Calculated properties

O$_{2}$Th (Fm$\bar{3}$m), +1% biaxial strain in the (001) plane by PBEsol+D3(BJ)-ATM -> volume 14 Å³ per atom; vs observed: unstrained O2Th (Fm-3m): volume = 14.63 Å³/atom (diffraction)
ordered Ba$_{0.5}$Ca$_{0.5}$ZrO$_{3}$ (P4/mmm) by HSE03 -> calculated band gap 4.6 eV
AsGa$_{2}$N (R3m) by DFT-PBEsol -> density of states within about 0.2 eV of the Fermi level 0.089 states/eV per atom
Ca$_{3}$O$_{9}$Ti$_{2}$Zr (P4/mmm) by DFT-PBEsol -> electron effective mass 0.60 electron masses
ThAl (Cmcm) by DFT-PBEsol -> bulk modulus 74 GPa
BGaN$_{3}$Sb (Cm) by DFT-PBEsol -> density of states within about 0.2 eV of the Fermi level 0.185 states/eV per atom
c-BP by DFT (r2SCAN) (remark: without LO-TO splitting) -> highest zone-center phonon 818 cm⁻¹; vs observed: highest zone-centre phonon = 794 cm⁻¹ (zinc blende, 300 K, Raman scattering)
1:2 ordered perovskite Ba$_{3}$MgNb$_{2}$O$_{9}$ by optB86b-vdW (remark: doubtful) -> hole mass (harmonic mean over directions) 1.288 m_e
Fe$_{6}$Ru (C2/m), +1.5% uniaxial strain along [010] by DFT-PBEsol -> volume 12 Å³ per atom
GeMoSi (I4mm), -2% biaxial strain in the (001) plane by PET-MAD-S 1.6 (machine-learned potential) -> energy relative to the unstrained cell 14.66 meV/atom, mean in-plane stress, positive in tension -8.294 GPa
Li$_{7}$Sn$_{2}$ (Cmmm) by DFT (LDA) -> density of states within about 0.4 eV of the Fermi level 0.168 states/eV per atom
ordered W$_{0.5}$Mo$_{0.5}$N (P6$_{3}$/mmc), -1.5% biaxial strain in the (0001) plane by DFT-PBE -> lattice constant a 2.812 Å, lattice constant c 11.62 Å, density 12.85 g/cm³, mean distance to the nearest neighbour 2.166 Å, shortest distance from N to its first shell of neighbours 2.153 Å, longest distance from N to its first shell of neighbours 2.204 Å
CaGa2 (R-3m) by DFT-PBEsol -> volume 24 Å³ per atom
AgCuInNi$_{3}$ (P$\bar{6}$m2), at 2.5 GPa by DFT-PBEsol -> lattice constant a 4.224 Å, lattice constant c 5.056 Å, density 9.827 g/cm³, mean distance to the nearest neighbour 2.468 Å
InMn$_{3}$SbTi$_{3}$ (Amm2), +1.6% biaxial strain in the (001) plane by AM05 (remark: doubtful) -> magnetic moment 0.6 μB per atom
CaF2-type CoSi$_{2}$ by optB88-vdW -> density of states within about 0.2 eV of the Fermi level 0.354 states/eV per atom, mean Fermi velocity 7.320 10⁵ m/s
ZrCu2Au (Fm-3m) by DFT-PBEsol -> elastic constant C44 96.92 GPa, Poisson's ratio (Hill average) 0.362
CdInO$_{4}$Sc (Imma) by DFT (LDA) -> calculated smallest direct gap 1.777 eV
Cu$_{5}$Ta$_{3}$ (P$\bar{6}$m2) by SevenNet-0 (machine-learned potential) -> lowest optical phonon at the zone centre (negative if imaginary) -39.72 cm⁻¹
Al$_{3}$CoCu (P3m1) by SCAN -> density of states within about 0.2 eV of the Fermi level 0.253 states/eV per atom
ordered InP$_{0.6}$As$_{0.4}$ (R3m), +1% uniaxial strain along [0001] by DFT-PBEsol -> energy relative to the unstrained cell 0.781 meV/atom, uniaxial stress, positive in tension 0.979 GPa
Co$_{2}$Ir (P3m1) by DFT-PBE -> lattice constant a 2.644 Å, lattice constant c 12.29 Å, density 13.84 g/cm³, mean distance to the nearest neighbour 2.528 Å, shortest distance from Co to its first shell of neighbours 2.460 Å, longest distance from Co to its first shell of neighbours 2.644 Å
AlO$_{4}$V (I$\bar{4}$m2) by GW (G0W0@PBE) -> calculated band gap 1.6 eV
AlB2-type LuSi$_{2}$, +1% biaxial strain in the (0001) plane by MACE-MPA-0 (machine-learned potential) (remark: without LO-TO splitting) -> highest zone-center phonon 408 cm⁻¹